Computed values

crystal	space group	case	method	remark	result	measured
Ti3Ni12Ga	P-6m2	-	DFT (PBE)	-	largest atomic spin magnetic moment 0.000 μB	-
cubic In2Mn2O7	Fd-3m	magnetic moments reversed on every other (001) plane	LDA+U	-	largest atomic spin magnetic moment 2.961 μB; energy relative to the FM-initialized state 39.63 meV per Mn atom	-
HfVSe4	P2/m	-0.75% biaxial strain in the (100) plane	PBE+D3(BJ)	-	largest atomic spin magnetic moment 1.211 μB; strain energy Es 1.065 meV atom⁻¹; half-trace of the in-plane stress tensor (compression negative) -0.978 GPa	-
hexagonal Gd2O3	P-3m1	-1% uniaxial strain along [11-20]	DFT (PBE)	-	largest atomic spin magnetic moment 6.880 μB	-
monoclinic CuZn3O4	C2/m	(001) in-plane biaxial strain of -1.5%	r2SCAN meta-GGA	-	largest atomic spin magnetic moment 0.647 μB	-
orthorhombic AgFeF4	Cmmm	-	PBE+rVV10L+U	-	largest atomic spin magnetic moment 4.436 μB	-
tetragonal Ni3Au5	P4mm	-	DFT-LDA	-	largest atomic spin magnetic moment 0.439 μB	-
Co2Nb2O7	C2/c	-	r2SCAN meta-GGA	-	largest atomic spin magnetic moment 2.620 μB	-
tetragonal GdPd4B4	P4_2/nmc	-	PBE+U	-	largest atomic spin magnetic moment 6.900 μB	-
TlFe3O6	P2/c	-	r2SCAN meta-GGA	-	largest atomic spin magnetic moment 4.060 μB	-
rhombohedral Cu2V3NbO8	R-3m	-	r2SCAN meta-GGA	-	largest atomic spin magnetic moment 1.830 μB	-
monoclinic RuBi2FeO6	C2/m	-	DFT (PBEsol)	doubtful	largest atomic spin magnetic moment 3.044 μB	-
Rb2Co3S4	Fmmm	-	r2SCAN meta-GGA	-	largest atomic spin magnetic moment 1.004 μB	-
rhombohedral Ni6MnO8	R-3m	-	DFT (PBE)	-	largest atomic spin magnetic moment 2.762 μB	-
hexagonal InMnO3	P6_3/mmc	in the ferromagnetic phase	HSE03	-	largest atomic spin magnetic moment 3.311 μB	InMnO3 (P63cm): ordered moment = 3.25 μB (for Mn, at 1.5 K, by neutron diffraction, on a powder)
rhombohedral LaBiFe2O6	R3	magnetic moments reversed on every other (0001) plane	DFT (PBEsol)	-	largest atomic spin magnetic moment 3.399 μB; energy relative to the ferromagnetically initialized state -12.81 meV per Fe atom	-